At the HSE06 level, a (100)-oriented Mg5S3Te2 surface [I-4m2] (6.4-Å-thick slab) shows a calculated E_g (direct) of 2.746 eV. According to r2SCAN, the (100) surface of BAl2P2As [Imm2] (9.2 Å film) has a calculated E_g (direct) of 1.327 eV. At the HSE03 level, a (11-20)-oriented TlBiSe2 surface [R-3m] (8.6-Å-thick slab) shows a calculated E_g (direct) of 1.798 eV. As measured, bulk ZnSnP2 (I-42d) has a band gap of 1.66 eV. According to HSE06@PBE, a (110)-oriented ordered chalcopyrite ZnSnP2 surface (4.0-Å-thick slab) has a calculated E_g (direct) of 2.212 eV. Measurements on bulk SnSe (orthorhombic layered Pmcn, Pnma) find a smallest direct gap of 1.05 eV (300 K, polarised white-light reflection/transmission). At the WC level, a (001)-oriented NaCl-type SnSe surface (15.0-Å-thick slab) (remark: doubtful: the gap is so narrow that the bands may be crossed or inverted) shows a calculated E_g (direct) of 0.161 eV. At the PBEsol level, a (110)-oriented LaSO surface [Cmce] (8.0-Å-thick slab) shows a calculated E_g (direct) of 2.066 eV. At the HSE06@PBE level, a slab cut parallel to the (110) plane of InSb (roughly 9 Å in thickness, outermost Sb sites occupied by As) shows a calculated E_g (direct) of 1.081 eV. As measured, bulk PbSeO3 (P21/m) has a band gap of 3.17 eV. At the rVV10 level, a 2D sheet of molybdomenite (PbSeO3) (2-layer) shows a calculated E_g (direct) of 3.093 eV. At the PBE level, a slab cut parallel to the (110) plane of BN (roughly 9 Å in thickness, outermost B sites occupied by Al) shows a calculated E_g (direct) of 0.167 eV. According to HSEsol, the (11-20) surface of GaAl2SbAs2 [P3m1] (8.4 Å film) has a calculated E_g (direct) of 1.868 eV. At the HSE06@PBE level, a 2D sheet of Bi4SSeTe4 [C2/m] (thickness 1 layer) shows a calculated E_g (direct) of 1.780 eV. Measurements on bulk SiO2 (P42/mnm) find an optical gap of 8.75 eV (single crystal, 290 K, optical absorption threshold). According to PBE0@PBE, a (110)-oriented β-cristobalite SiO2 surface [I-42d] (7.1-Å-thick slab) has a calculated E_g (direct) of 6.257 eV. In the lab, bulk GeP (C2/m) shows a band gap of 0.9 eV. According to PBEsol, a 2D sheet of GeP [C2/m] (3-layer) has a calculated E_g (direct) of 0.770 eV. At the LDA level, a (110)-oriented Sc3InN4 surface [P4/mmm] (4.6-Å-thick slab) shows a calculated E_g (direct) of 0.972 eV. At the PBE0@PBE level, Sr2NF [R-3m] shows a calculated E_g (direct) of 3.302 eV. At the HSEsol level, a (11-20)-oriented HgZnSeTe surface [R3m] (8.6-Å-thick slab) shows a calculated E_g (direct) of 1.679 eV. At the HSE06@PBE level, a (11-20)-oriented MgZn3S2Se2 surface [P3m1] (7.8-Å-thick slab) shows a calculated E_g (direct) of 3.454 eV. Measurements on bulk SiC (cubic, F-43m) find a smallest direct gap of 6.0 eV (300 K). At the PBEsol+D3 level, the (110) surface of 3C-SiC [F-43m] (12.3 Å film, hydrogen-capped) shows a calculated E_g (direct) of 1.685 eV. At the HSE06@PBE level, the (001) surface of BiSeCl [Pnma] (11.7 Å film) shows a calculated E_g (direct) of 2.413 eV. Experiment gives bulk PbSe (rocksalt, Fm-3m) a smallest direct gap of 0.29 eV (300 K). At the WC level, a 2D sheet of PbSe [Cmcm] (thickness 1 layer) shows a calculated E_g (direct) of 1.291 eV. According to HSE06@PBE, beta-Y2Si2O7 has a calculated E_g (direct) of 6.572 eV. In the lab, bulk ZnI2 (I41/acd) shows a band gap of 4.75 eV. According to HSE06@PBE, a 2D sheet of ZnI2 [P42/nmc] (thickness 1 layer) has a calculated E_g (direct) of 3.914 eV. Measurements on bulk GaN (zincblende, F-43m) find a band gap of 3.3 eV (0 K, direct). According to PBE0@PBE, a (110)-oriented β-GaN surface (6.3-Å-thick slab) has a calculated E_g (direct) of 3.688 eV. Experiment gives Cd0.5Zn0.5S0.5Se0.5 (wurtzite, P63mc) a band gap of 2.45 eV (film, 300 K, optical transmission). According to HSE06@PBE, a (11-20)-oriented CdZnSSe surface [P3m1] (6.1-Å-thick slab) has a calculated E_g (direct) of 2.848 eV. Measurements on ZnS (P63mc) find a band gap of 3.91 eV (2H, 2 K, gap at Gamma). At the PBEsol level, wurtzite ZnS [P63mc] shows a calculated E_g (direct) of 2.391 eV. At the PBE level, a (10-10)-oriented Ga3Sc2AlN6 surface [P31m] (9.9-Å-thick slab) shows a calculated E_g (direct) of 2.050 eV. According to HSE03, a 2D sheet of BiSbTe3 [C2/m] (2-layer) has a calculated E_g (direct) of 0.651 eV. According to PBE, the (001) surface of HfGeO4 [I41/a] (5.3 Å film) has a calculated E_g (direct) of 3.534 eV. At the PBE level, a (100)-oriented Na4ZrCO6 surface [C2] (4.7-Å-thick slab) shows a calculated E_g (direct) of 2.671 eV. At the LDA level, Al5InN6 [P31m] shows a calculated E_g (direct) of 2.983 eV. At the HSE06@PBE level, a (010)-oriented CaMgF4 surface [Cmmm] (7.1-Å-thick slab) shows a calculated E_g (direct) of 8.191 eV. At the HSE06@PBE level, CdZn2Se3 [P63mc] shows a calculated E_g (direct) of 1.784 eV.